B1WC run on Ag2HgSiTe4 [I-42m] finished: calculated energy band gap = 0.64 eV
HSE06 run on PbSn [Pmma] finished: calculated energy band gap = 0.00 eV
HSE06 run on MgY2ScC [P4/mmm] finished: calculated energy band gap = 0.00 eV
AM05 run on TlNaTeBr4Cl2 [C2], on the lattice of KNaTeBr4Cl2 finished: calculated energy band gap = 2.23 eV
HSE06 run on BrFr6ISe2 [P-6m2] finished: calculated energy band gap = 2.13 eV
GW (G0W0@HSE06) run on Ga2GeN4Zn [I-42m] finished: calculated energy band gap = 3.41 eV; vs expt.: Ga2GeN4Zn (alloy, P63mc): band gap 3.02 eV
WC run on YAlB [Cmcm] finished: calculated energy band gap = 0.00 eV
HSE06 run on CuMo2Rh [Pmmm] finished: calculated energy band gap = 0.00 eV